TiTaMo4 (Cmmm) was studied in HSE12s, where its computed band gap equals 0.0 eV.
AgSnGaF6 (P312) (at 20 gigapascals) was studied in hybrid DFT (HSE06), where its computed band gap equals 2.9 eV.
LuBrI2 (P21/m) (lattice parameters set to LaBrI2 values) was studied in DFT (r2SCAN), where its computed band gap equals 2.4 eV.
Within WC, MgSc2Se4 (I-42m) is found to have a computed band gap of 2.1 eV. As measured, MgSc2Se4 (Fd-3m) has an optical gap of 2.3 eV (a weak edge, below a stronger one near 2.8 eV, at 295 K, from a Tauc plot of absorption, on a powder).